[PET-OMat-S (machine-learned potential)] trigonal Cu₇Pd₂ (space group P-31m) (remark: without LO-TO splitting): highest Γ-point phonon frequency = 230 cm^-1
[PBEsol] hexagonal NaSrSb (space group P6₃/mmc) (remark: without LO-TO splitting): highest Γ-point phonon frequency = 171 cm^-1
[PBEsol] cubic MnRhCoSi (space group F-43m) (remark: without LO-TO splitting): highest Γ-point phonon frequency = 289 cm^-1
[PET-OMat-S (machine-learned potential)] cubic Cr₄AgZnTe₈ (space group F-43m) (remark: without LO-TO splitting): highest Γ-point phonon frequency = 241 cm^-1
[MACE-MPA-0 (machine-learned potential)] Mg2FeH6 (space group Fm-3m) (remark: without LO-TO splitting): highest Γ-point phonon frequency = 1912 cm^-1; vs measured: highest zone-centre phonon = 1873 cm⁻¹ (Raman and inelastic neutron scattering)
[PBEsol] rhombohedral CaLa₂CoO₆ (space group R-3) (remark: without LO-TO splitting): highest Γ-point phonon frequency = 667 cm^-1
[MACE-MPA-0 (machine-learned potential)] rhombohedral Al₆NAs₅ (space group R3) (remark: without LO-TO splitting): highest Γ-point phonon frequency = 483 cm^-1
[HSE06] hexagonal YScCS (space group P6₃mc) (remark: without LO-TO splitting): highest Γ-point phonon frequency = 599 cm^-1
[SevenNet-0 (machine-learned potential)] tetragonal CuAl₂PSe₂ (space group I-4m2) (remark: without LO-TO splitting): highest Γ-point phonon frequency = 391 cm^-1
[MACE-MPA-0 (machine-learned potential)] monoclinic RbScI₄O₁₂ (space group C2) (remark: without LO-TO splitting): highest Γ-point phonon frequency = 786 cm^-1
[PBEsol] monoclinic Cs₂PdIClBr₂ (space group Pm) (remark: without LO-TO splitting): highest Γ-point phonon frequency = 302 cm^-1
[PET-OMat-S (machine-learned potential)] orthorhombic GaAl₂BAs₄ (space group Imm2) (remark: without LO-TO splitting): highest Γ-point phonon frequency = 707 cm^-1
[MACE-MPA-0 (machine-learned potential)] Fe3GaN (space group Cmcm) (remark: without LO-TO splitting): highest Γ-point phonon frequency = 423 cm^-1
[PET-OMat-S (machine-learned potential)] orthorhombic MnCu₂Pt₂Pd₄ (space group Imm2) (remark: without LO-TO splitting): highest Γ-point phonon frequency = 215 cm^-1
[PBEsol] tetragonal CaAg₆Sb₂ (space group P4/mmm) (remark: without LO-TO splitting): highest Γ-point phonon frequency = 164 cm^-1
[r2SCAN] tetragonal CoNiAl₂ (space group P4/mmm) (remark: without LO-TO splitting): highest Γ-point phonon frequency = 392 cm^-1
[PET-OMat-S (machine-learned potential)] Cd2WVN4 (space group P-6m2) (remark: without LO-TO splitting): highest Γ-point phonon frequency = 642 cm^-1
[r2SCAN] tetragonal BaCaPt (space group P4/nmm) (remark: without LO-TO splitting): highest Γ-point phonon frequency = 228 cm^-1
[SevenNet-0 (machine-learned potential)] MnPt2Al4 (space group R-3m) (remark: without LO-TO splitting): highest Γ-point phonon frequency = 288 cm^-1
[PET-OMat-S (machine-learned potential)] tetragonal Ca₂Ni₄AgSb₃ (space group P-4m2) (remark: without LO-TO splitting): highest Γ-point phonon frequency = 238 cm^-1
[SevenNet-0 (machine-learned potential)] tetragonal Fe₇Pt (space group I4/mmm) (remark: without LO-TO splitting): highest Γ-point phonon frequency = 235 cm^-1
[LDA] tetragonal CO₂ (carbon dioxide) (space group P4₂/mnm), at 6 GPa (remark: without LO-TO splitting): highest Γ-point phonon frequency = 2376 cm^-1; vs measured: CO2 (alpha-CO2 (cubic), Pa-3): highest zone-centre phonon = 2344 cm⁻¹ (film, 65 K, infrared transmission spectroscopy)
[PET-OMat-S (machine-learned potential)] tetragonal V₄CrS₄ (space group I4/m) (remark: without LO-TO splitting): highest Γ-point phonon frequency = 410 cm^-1
[r2SCAN+D3(BJ)] C16H20S2 (space group P-1), at 1 GPa (remark: without LO-TO splitting): highest Γ-point phonon frequency = 3212 cm^-1
[PBEsol] tetragonal calcium titanate (space group I4/mcm), +1.5% uniaxial strain along [110] (remark: without LO-TO splitting): highest Γ-point phonon frequency = 825 cm^-1
[rVV10] monoclinic NbTi₂Te₆ (space group C2/m) (remark: without LO-TO splitting): highest Γ-point phonon frequency = 248 cm^-1
[PET-MAD-S 1.6+D3(BJ) (machine-learned potential)] tetragonal ordered Mg₀.₂₅Zn₀.₅Hg₀.₂₅Se (space group I-4) (remark: without LO-TO splitting): highest Γ-point phonon frequency = 292 cm^-1
[PET-OMat-S (machine-learned potential)] TaCo7 (space group Fm-3m) (remark: without LO-TO splitting): highest Γ-point phonon frequency = 257 cm^-1
[optB88-vdW] hcp cadmium (remark: doubtful: it relaxed to a cell whose proportions differ from the given one's by over 8%; without LO-TO splitting): highest Γ-point phonon frequency = 131 cm^-1
[MACE-MPA-0 (machine-learned potential)] tetragonal NiAg₇ (space group I4/mmm) (remark: without LO-TO splitting): highest Γ-point phonon frequency = 161 cm^-1
[MACE-MPA-0 (machine-learned potential)] monoclinic TiWAl₆ (space group C2/m) (remark: without LO-TO splitting): highest Γ-point phonon frequency = 350 cm^-1
[r2SCAN] hexagonal LaSH (space group P-6m2) (remark: without LO-TO splitting): highest Γ-point phonon frequency = 1099 cm^-1